Calculated properties

| compound | symmetry | functional | result | measured |
|---|---|---|---|---|
| LaOI | P4/nmm | HSE06 hybrid DFT | computed minimum direct energy gap 4.59 eV | band gap = 4.82 eV (powder, diffuse reflectance) |
| AlSiCN | P3m1 | HSE06 hybrid DFT | computed minimum direct energy gap 3.39 eV | - |
| strontium cyanamide (SrCN₂) | I4/mcm | HSEsol | computed minimum direct energy gap 4.38 eV; mass density 3.92 g/cc; E_hull (compound itself excluded from the hull) 36 meV/atom | - |
| TlHgF3 | Pnma | HSE06 hybrid DFT | computed minimum direct energy gap 3.90 eV | - |